Computed values

Q: What does DFT (LDA) give for ordered ZnS0.5Te0.5 in P-4m2 ((001)-plane biaxial strain: +3.6%)?
A: The electron effective mass m* is 0.11 m0.

Task: estimate the DFT-PBEsol result for cubic boron nitride (under an applied pressure of 6 GPa).
Answer: cell length a 3.589 angstrom, ρ_calc 3.565 g/cm³, mean nearest-neighbour distance 1.554 angstrom, distance from nitrogen to the closest atom in its first coordination shell 1.554 angstrom, maximum first-shell N–neighbour separation r_max 1.554 angstrom and volume change -1.501 %
Experiment gives BN (cubic, F-43m) at ambient pressure a density of 3.47 g/cm³ (298 K). Experiment gives BN (zincblende, F-43m) at ambient pressure a = 3.62 Å (298 K).

Task: estimate the revTPSS result for GaAl2N3 in I4/mmm.
Answer: atomic volume 8.7 Å3/atom

Task: estimate the revPBE result for ordered Al0.5In0.5N in R-3m.
Answer: calculated direct gap E_g,dir 2.002 eV
When Al0.5In0.5N (alloy, wurtzite, P63mc) is measured, the optical gap is 2.56 eV (film, sputtered on sapphire, degenerate n-type 10^20-10^21 cm-3, Burstein-Moss shifted).

Q: What does DFT-PBEsol give for K4ZnAs2 in R-3m (under an applied pressure of 1 GPa)?
A: The atomic volume is 33.5 Å3/atom.
In experiments on K4ZnAs2 (R-3m) at ambient pressure, the volume is 36.67 Å³/atom (293 K, diffraction).

Q: What does DFT-PBEsol give for Al in Fm-3m?
A: The atomic volume is 16.1 Å3/atom.
When it is measured, the volume is 16.60 Å³/atom (diffraction).

Q: What does DFT-r2SCAN give for cuprite dicopper oxide (+0.5% [001] uniaxial strain)?
A: The strain energy E_s is 0.024 meV per atom and the uniaxial stress (tension positive) is 0.226 GPa.

Q: What does revPBE give for antifluorite lithium sulphide in Fm-3m (sheared by +3% between the [110] and [001] axes)?
A: The strain energy E_s is 1.291 meV per atom and the tangential stress is 0.838 GPa.